Computed values

Calculations on silicon carbide [P-6m2] (+0.5% uniaxial deformation along [11-20]) with GFN1-xTB (tight binding) yield a V/N of 16.0 A^3/atom. Experimentally, unstrained SiC (R3m) has a volume of 10.35 Å³/atom (diffraction). Calculations on SrMgMnPt2 [I-4m2] with HSE06 hybrid DFT (remark: not the ground state) yield a calculated E_gap of 0.00 eV. With mBJ, we obtain for BeAl2SiN4 [I-42m] an electron band mass of 0.41 m_0. Calculations on HfMoSi2C4 [P3m1] (biaxially strained by -2% in the (0001) plane) with HSE06 hybrid DFT (remark: doubtful: the average over energy may be far from the value at the Fermi level itself, and can even change the other way) yield a mean density of states in a window of roughly ±0.2 eV centred on E_F of 0.359 states/eV per atom. Calculations on Ba4AsSe2Br [P2/m] (same cell size and shape as Ba4AsSe2Cl) with r2SCAN meta-GGA (remark: without LO-TO splitting) yield a maximum zone-center phonon frequency (no LO-TO splitting) of 145 1/cm. With HISS, we obtain for KBrCl2 [R-3m] (same cell size and shape as RbBrCl2) a calculated E_gap of 4.37 eV. Calculations on magnesium metagermanate [P21/m] (biaxially strained by +1.2% in the (001) plane) with rVV10 yield a calculated E_gap of 2.64 eV. In the lab, unstrained MgGeO3 (Pbca) shows an optical gap of 5.68 eV (polycrystal, 295 K, diffuse reflectance). With r2SCAN meta-GGA, we obtain for SrFeOsO6 [P312] (remark: doubtful) a highest zone-center phonon frequency of the computed cell of 754.8 1/cm.